Simulation summary

DFT (PBEsol) run on wolframite indium tantalate in P2/c, substitutional Pt impurity at the Ta site (Pt_Ta), 1 out of 4 finished: calculated max. energy gap near EF = 1.916 eV, calculated energy separation between the highest filled and lowest empty states = 0.065 eV
DFT (PBEsol) run on B2 PdAl in Pm-3m, substitutional Mo impurity at the Pd site (Mo_Pd), 1 out of 16 (remark: doubtful) finished: energy of substitution = 1.63 eV
r2SCAN meta-GGA run on NbPd in P4/mmm, (101) surface, 13.8 Å film finished: mean nearest-neighbor separation = 2.763 angstrom, slab thickness d between the centres of the outermost atoms = 11.54 angstrom, separation of the closest pair of atoms = 2.737 angstrom
OFR2 run on Hf3SnSe6Te2 in Cm finished: density of electronic states g(E) within roughly 0.4 eV on either side of the Fermi level = 0.191 states/eV per atom
r2SCAN meta-GGA run on Ag4Zn3 in P6/mmm, Au substituting for Ag (14-fold site), 6.25% Au (remark: doubtful: the cells may differ in a second way, such as a distortion that only some of them made, so their differences needn't come from the stated change) finished: density of electronic states g(E) within roughly 0.4 eV on either side of the Fermi level = 0.296 states/eV per atom
vdW-DF-cx run on orthorhombic perovskite lanthanum scandate, substitutional P impurity at the O site (P_O) (5-fold site), 8.33% P substitution finished: calculated max. energy gap near EF = 1.762 eV, calculated energy separation between the highest filled and lowest empty states = 0.075 eV [experiment: undoped LaScO3 (Pnma): band gap 6.0 eV (onset of optical conductivity)]
PBEsol+SOC run on Rb2VF2Cl4 in C2/m, (110) face, film thickness 5.6 Å finished: magnetic moment per atom = 0.11 μB per atom
DFT (PBEsol) run on intermetallic Ba5Ga2Al3Sn in P-6m2, substitutional Cu impurity at the Ga site (Cu_Ga), 1 out of 6 finished: density of electronic states g(E) within roughly 0.4 eV on either side of the Fermi level = 0.490 states/eV per atom
HISS run on MgCu2GeSe4 in I-42m, (100) surface, 14.3 Å film finished: calculated electronic band gap = 1.69 eV
r2SCAN meta-GGA run on intermetallic MnGa in R-3m finished: density of electronic states g(E) within roughly 0.4 eV on either side of the Fermi level = 0.584 states/eV per atom, spin polarization near EF = -36.30 %, largest single-site spin moment (m_max) = 3.365 μ_B
SevenNet-0 (machine-learned potential) run on SC16 GaAs in Pa-3, Si substituting for Ga, 1 in 32 finished: energy of substitution = 0.35 eV
r2SCAN+SOC run on Pt2Pd2Sn in C2/m, (001) surface, 13.3 Å film (remark: doubtful: it includes the strain energy of another functional's geometry) finished: surface energy = 1.89 J m⁻²
r2SCAN meta-GGA run on lutetium zirconium oxide (Lu2Zr2O7) in C2/m, (110) face, film thickness 10.9 Å finished: surface energy = 1.31 J m⁻²
r2SCAN+SOC run on yttrium aluminum silicide (YAlSi2) in P-3m1, (10-11) face, film thickness 16.9 Å finished: density of electronic states g(E) within roughly 0.2 eV on either side of the Fermi level = 0.296 states/eV per atom
HSE06 hybrid DFT run on intermetallic AgCu4Zn5 in P4/mmm, (110) face, film thickness 6.0 Å finished: calculated electronic band gap = 0.00 eV
DFT (PBEsol) run on KBr3 in P-1 finished: unit-cell parameter a = 6.513 angstrom, unit-cell edge length b = 6.705 angstrom, c lattice constant = 8.148 angstrom, density = 3.083 g cm⁻³, mean nearest-neighbor separation = 2.739 angstrom, separation of the closest pair of atoms = 2.559 angstrom
v2-sregTM run on ScZrPSe in R3m, (11-20) face, film thickness 3.7 Å finished: work function = 4.02 eV
HSE06 hybrid DFT run on cesium iron fluoride (Cs7Fe4F15) in P2_1/c (remark: doubtful) finished: calculated max. energy gap near EF = 3.228 eV
HSE06 hybrid DFT run on calcium iridium platinum silicide (Ca2IrPt3Si4) in P-4m2, neutral missing Si atom (V_Si) (site 2 of 3), 30-atom host supercell finished: density of electronic states g(E) within roughly 0.4 eV on either side of the Fermi level = 0.314 states/eV per atom
r2SCAN meta-GGA run on lanthanum iron palladium oxide (La2FePdO6) in R-3 (remark: not the ground state) finished: unit-cell parameter a = 5.680 angstrom, c lattice constant = 13.36 angstrom, density = 7.157 g cm⁻³, mean nearest-neighbor separation = 2.075 angstrom, separation of the closest pair of atoms = 1.983 angstrom
r2SCAN+D3(BJ) run on yttrium palladium arsenide (YPdAs2) in P4/nmm finished: calculated electronic band gap = 0.00 eV
DFT (PBEsol) run on intermetallic Ti6Ir7Al16 in Fm-3m, substitutional Au impurity at the Ti site (Au_Ti), 1 out of 6 finished: energy of substitution = -0.37 eV
HSE06 hybrid DFT run on Ba2Ca2P2O in I4/mmm finished: density = 3.993 g cm⁻³, mean nearest-neighbor separation = 2.696 angstrom, unit-cell parameter a = 4.646 angstrom, c lattice constant = 16.67 angstrom, average distance between Ca and its 2 nearest neighbours = 2.323 angstrom
DFT-LDA run on intermetallic Co5Cu2 in P3m1, substitutional Pt impurity at the Co site (Pt_Co) (site 10 of 10), 10% Pt substitution finished: density of electronic states g(E) within roughly 0.4 eV on either side of the Fermi level = 0.887 states/eV per atom, spin polarization near EF = -34.49 %, total spin magnetic moment of the cell = 13.76 μ_B, largest single-site spin moment (m_max) = 1.558 μ_B